Computed values

crystal; symmetry; system; theory; result; expt.
YFeO3; P63/mmc; -; DFT (PBE); calculated minimum direct band gap 0.60 eV; YFeO3 (Pnma): band gap 2.6 eV (n-type)
Tl4BiO2F3; P4/nmm; -; r2SCAN+rVV10; ΔEf -1.52 eV/atom; -
LiMgN; F-43m; -; HSE06 hybrid DFT; calculated bandgap 3.53 eV; LiMgN (alloy, Fm-3m): band gap 3.3 eV
MgCl2; R-3m; no spin; DFT (PBE); ΔEf -1.91 eV/atom; MgCl2 (CdCl2 type, R-3m): formation enthalpy -642 kJ/mol
Rb6(O2)Br4; R-3c; -; HSE06 hybrid DFT; calculated minimum direct band gap 2.33 eV; -
MnV2O7; P6_3/m; -; r2SCAN+U, fully quasi-harmonic; mean linear CTE at 300 K (r2SCAN+U, full QHA) 4.4 10⁻⁶/K; -
double perovskite Sr2AlSbO6; -; -; r2SCAN meta-GGA; "mass per unit volume 5.94 g/cm^3; E_compound − E_competing phases -28 meV atom⁻¹; cohesive energy (E_coh) 5.46 eV/atom"; -
Ca2MgOsO6; P2_1/c; -; r2SCAN meta-GGA; magnetic moment per atom 0.20 μ_B/atom; -